Calculated properties

Ca2MgSi2O7 [P-421m] by r²SCAN → bulk modulus K 97 GPa; vs experimental value: bulk modulus = 93.5 GPa (powder, synchrotron X-ray diffraction)
Br1 P1 Sr1 Zn1 [R-3m] by r2SCAN with spin–orbit coupling → magnitude of the valence-band spin splitting 0.00 meV, valence-band spin-splitting coefficient α 0.00 eV Å, spin splitting ΔCB 0.00 meV, linear spin-splitting coefficient of the conduction band 0.00 eV Å
DyI3 [C2/m] by HSE06 (remark: 4f levels left out) → calculated smallest direct band-gap energy Eg,dir 3.53 eV, calculated band gap with SOC 3.21 eV, calculated direct gap Eg,dir with spin-orbit coupling included 3.39 eV
H1 K1 O3 Te1 [P-1] by r2SCAN shifted to the HSE06 gap → photon energy at which the direct absorption coefficient reaches 1 μm⁻¹ 4.91 eV, calculated absorption onset energy minus bandgap 0.31 eV, photon energy at which the direct absorption coefficient reaches 10 μm⁻¹ 5.36 eV, linear absorption coefficient (direct transitions, 589 nm) 0.00 per μm, ideal solar cell efficiency for a 0.5 μm thick absorber with direct absorption only 0.0 %
Eu1 Gd1 Mg2 [P4/mmm] by r²SCAN → reflectance at 450 nm 45 %, reflectance at 550 nm 46 %, reflectance at 633 nm 48 %, reflectance at 650 nm 48 %
Ca2In7Sn2 [C2/m] by r²SCAN → mean Ca Bader volume 15.6 Å^3, mean In Bader volume 28.3 Å^3, mean Sn Bader volume 36.3 Å^3
C12H22N2O2S2 [P-1] by r2SCAN+rVV10 → hydrostatic pressure coefficient of the energy gap -69.8 meV/GPa, calculated hydrostatic deformation potential of the gap (dE_g/dlnV) 0.95 eV, calculated direct-gap volume deformation potential aV 1.26 eV, hydrostatic bulk modulus 13.7 GPa
Co3 Pt1 [Pm-3m] by r²SCAN → average volume per atom 12.2 A^3/atom